DFT results

Within SevenNet-0 (machine-learned potential), CuInW2O8 (P2) is found to have a bulk elastic modulus of 110 GPa.

Sc3In2N5 (C2/m) was studied in GGA-PBE, where its V/N equals 12.2 A^3/atom.

Within GGA-PBE, orthorhombic tridymite (SiO$_2$) (C222$_1$) ([100] axis strained by +1.5%, remaining dimensions unchanged) is found to have a ⟨d$_{NN}$⟩ of 1.621 Å, a shortest Si nearest-neighbour distance of 1.615 Å and a longest Si–X distance (X = first-shell neighbor) of 1.627 Å.

cubic SrTiO3 (Pm-3m) (+0.75% uniaxial strain along [111]) was studied in optB88-vdW, where its V/N equals 12.2 A^3/atom. When unstrained SrTiO3 (Pm-3m) is measured, the volume is 11.91 Å³/atom (diffraction).

Within TPSS, AlW2Mo3 (Pm) (+1% biaxial strain in the (100) plane) is found to have a density of states within about 0.2 eV of the Fermi energy of 0.562 states/eV per atom.

Within EAM (force field), PtAu (P4/mmm) (remark: doubtful: it relaxed to a cell whose proportions differ from the given one's by over 8%) is found to have an elastic stiffness coefficient c$_{44}$ of 60.73 GPa.

VRuSi (F-43m) was studied in GGA-PBEsol, where its density of states within about 0.2 eV of the Fermi energy equals 1.484 states/eV per atom, its average Fermi velocity equals 2.314 10⁵ m/s, its arithmetic mean of the Voigt and Reuss shear moduli equals 38.61 GPa, its VRH Young's modulus equals 108.8 GPa, its elastic stiffness coefficient c$_{11}$ equals 237.7 GPa and its elastic stiffness coefficient c$_{12}$ equals 179.8 GPa.

A 2D sheet of ScBiSe$_2$Te was studied in r2SCAN meta-GGA (remark: doubtful), where its electron affinity (EA) equals 4.76 eV.